According to EAM (force field), gamma-titanium monoaluminide has a volume of 16.7 Å³ per atom.
At the PBEsol level, LuScV2O8 (space group #82) shows a volume of 10.7 Å³ per atom.
At the HSE06 level, Hf3TiRh2 (space group P4mm) shows a volume of 17.8 Å³ per atom.
According to HSE06, KInSi2O6 (space group #15) has a volume of 12.4 Å³ per atom.
At the PBEsol level, BeCuAgGeTe4 (space group #82) shows a volume of 26.5 Å³ per atom.
At the MS2 level, Cs3SO4H (space group #215) shows a volume of 23.9 Å³ per atom.
According to SG4, ZnCu5 (space group #123) has a volume of 11.7 Å³ per atom.
At the SG4 level, Cs2TiSe3 (space group #63) (-1% biaxial strain parallel to (010)) shows a volume of 33.5 Å³ per atom.
At the PET-MAD-S 1.6 (machine-learned potential) level, BaP2 (space group I41/amd) shows a volume of 25.4 Å³ per atom.
According to r²SCAN, Pb4S2SeTe (space group #99) (ε_[100] = +3%, uniaxial) has a volume of 30.2 Å³ per atom.
At the PET-MAD-S 1.6 (machine-learned potential) level, Y4InAl2N7 (space group #160) shows a volume of 12.5 Å³ per atom.
At the vdW-DF3-opt2 level, Mg4IrCu (space group #97) (at p = 2.5 GPa) shows a volume of 17.4 Å³ per atom.
According to PBEsol, Sc3CuAl3Ge2 (space group #189) has a volume of 16.9 Å³ per atom.
At the HSE06 level, BeAg2TiSe4 (space group I-4) shows a volume of 23.4 Å³ per atom.
According to rVV10, ZrP2O6F2 (space group #164) has a volume of 13.9 Å³ per atom.
According to r²SCAN+SOC, CdHg3ZnSe5 (space group #44) (at p = 2 GPa) has a volume of 26.8 Å³ per atom.
According to PET-MAD-S 1.6 (machine-learned potential), Al6As5Sb (space group #156) has a volume of 24.0 Å³ per atom.
At the HSE06 level, CdHg6Se7 (space group #160) shows a volume of 29.4 Å³ per atom.
At the PBEsol level, KNa2POS3 (space group #8) (+1.5% biaxial strain parallel to (001)) shows a volume of 21.9 Å³ per atom.
At the B3LYP level, SnPb3STe3 (space group #25) shows a volume of 35.3 Å³ per atom.
According to PET-OMat-S (machine-learned potential), BaCuAlSi2 (space group #119) has a volume of 20.0 Å³ per atom.
At the PBEsol level, BaB2SiS6 (space group #1) shows a volume of 18.6 Å³ per atom.
According to SevenNet-l3i5+D3(BJ) (machine-learned potential), ZrTiS4Br3Cl (space group #1) has a volume of 24.0 Å³ per atom.
According to BEEF-vdW, Hf4C3N (space group #221) has a volume of 12.3 Å³ per atom.
At the N12 level, HfTi4Mn (space group #12) (-3.6% biaxial strain parallel to (001)) shows a volume of 15.4 Å³ per atom.
At the HSE06+D3 level, CIN (space group #160) (at p = 4 GPa) shows a volume of 20.7 Å³ per atom.
According to HSE06, antifluorite dimagnesium silicide (ε_[111] = +1%, uniaxial) has a volume of 21.3 Å³ per atom. Measurements on unstrained Mg2Si (Fm-3m) find a volume of 21.34 Å³/atom (diffraction).
At the PET-MAD-S 1.6 (machine-learned potential) level, brownmillerite barium indium oxide (ε_[100] = -1.2%, uniaxial) shows a volume of 17.0 Å³ per atom. Measurements on unstrained Ba2In2O5 (Ima2) find a volume of 16.97 Å³/atom (diffraction).
At the r²SCAN+D3(BJ)-ATM+SOC level, Ba3V2O8 (space group R-3m) (-0.75% uniaxial strain along [1-100]) shows a volume of 15.7 Å³ per atom. In experiments on unstrained Ba3V2O8 (R-3m), the volume is 15.79 Å³/atom (diffraction).
At the r²SCAN level, Si3Ge2Sn (space group P3m1) shows a volume of 23.2 Å³ per atom.
At the PBEsol level, PdSi2 (space group Fm-3m) shows a volume of 15.9 Å³ per atom.
According to r²SCAN, W2Ag (space group Fmmm) has a volume of 16.4 Å³ per atom.